{"compound": "K₄Si₂₃", "space_group": "Pm3̄n", "method": "rev-vdW-DF2", "longitudinal velocity of sound [km s⁻¹]": 7.65, "transverse sound velocity [km s⁻¹]": 4.59, "Debye temperature θ_D [K]": 554, "observed": "Debye temperature = 577 K (type-I clathrate)"}
{"compound": "chalcopyrite copper indium diselenide", "method": "DFT (r2SCAN)", "longitudinal velocity of sound [km s⁻¹]": 4.05, "Debye temperature θ_D [K]": 231, "observed": "longitudinal speed of sound = 3.77 km/s (diamond-like, literature experiment), Debye temperature = 218 K (chalcopyrite)"}